DFT-HSE06 predicts that cubic ordered In0.75Ga1.25O3 [Ia-3d] has a calculated electronic band gap of 3.39 eV.
HSEsol gives tetragonal AgCd15Ge15BiAs32 [P-4] a calculated electronic band gap of 0.29 eV.
DFT-HSE06 predicts that BaScHfAsSe3 [Pnma] has a calculated electronic band gap of 0.81 eV.
DFT-HSE06 gives triclinic InSb3O6 [P-1] a calculated electronic band gap of 3.35 eV.
DFT-HSE06 predicts that trigonal magnesium telluride (MgTe) [P3m1] has a calculated electronic band gap of 3.12 eV. In experiments on MgTe (F-43m), the band gap is 3.6 eV.
DFT-HSE06 gives monoclinic ordered Hf0.5Ti0.5O2 [P2_1/c] a calculated electronic band gap of 4.56 eV. Experimentally, Hf0.5Ti0.5O2 (orthorhombic, Pbcn) has an optical gap of 3.42 eV (film, annealed, indirect allowed transition, XPS Hf:Ti 0.38:0.62, optical absorption).
DFT-r2SCAN gives monoclinic rubidium chromium oxide (Rb3Cr7O12) [C2/m] a calculated electronic band gap of 1.86 eV.
DFT-HSE06 gives orthorhombic Cs2Y2OF6 [Immm] a calculated electronic band gap of 5.81 eV.
DFT-PBEsol predicts that triclinic strontium gold zirconium oxide (Sr16AuZr7O32) [P-1] has a calculated electronic band gap of 0.64 eV.
DFT-HSE06 gives hexagonal gallium molybdenum sulfide (Ga3Mo2S7) [P-6] a calculated electronic band gap of 2.05 eV.
DFT-HSE06 predicts that monoclinic indium selenide (In2Se5) [C2/m] has a calculated electronic band gap of 1.53 eV.
DFT-HSE06 gives Sr3BeO4 [Pnma] a calculated electronic band gap of 5.00 eV.
DD-r2SCANH with spin-orbit coupling predicts that orthorhombic cesium palladium telluride (Cs2PdTe2) [Pmmn] has a calculated electronic band gap of 1.48 eV.
DFT-HSE06 gives monoclinic AgSb2O6 [C2/m] a calculated electronic band gap of 1.91 eV.
DFT-HSE06 predicts that orthorhombic PtSbAs [Pca2_1] has a calculated electronic band gap of 0.37 eV.
DFT-r2SCAN gives tetragonal V-Ni-Ru compound V5Ni2Ru [P4/mmm] a calculated electronic band gap of 0.00 eV.
DFT-HSE06 gives triclinic iridium tantalum fluoride (IrTaF9) [P-1] a calculated electronic band gap of 1.86 eV.
DFT-HSE06 gives orthorhombic lead gallium oxide (PbGa2O4) [Ama2] a calculated electronic band gap of 4.48 eV.
DFT-HSE06 gives tetragonal vanadium telluride (VTe4) [P4/mcc] a calculated electronic band gap of 0.24 eV.
DFT-HSE06 predicts that CsCuHfSe3 [P21/m] has a calculated electronic band gap of 1.13 eV. Experiment gives CsCuHfSe3 (Cmcm) a band gap of 1.2 eV (powder, diffuse reflectance).
DD-RSH-CAM with spin-orbit coupling predicts that Y2CF2 [P-3m1] has a calculated electronic band gap of 2.30 eV.
r2SCAN0 predicts that rhombohedral K2Y3BO4N2 [R-3m] has a calculated electronic band gap of 5.45 eV.
DFT-HSE06 predicts that trigonal Tb7As3Se6 [P-31m] (remark: 4f levels left out) has a calculated electronic band gap of 0.78 eV.
r2SCAN+rVV10 predicts that trigonal SiOS3 [P3_1] has a calculated electronic band gap of 2.75 eV.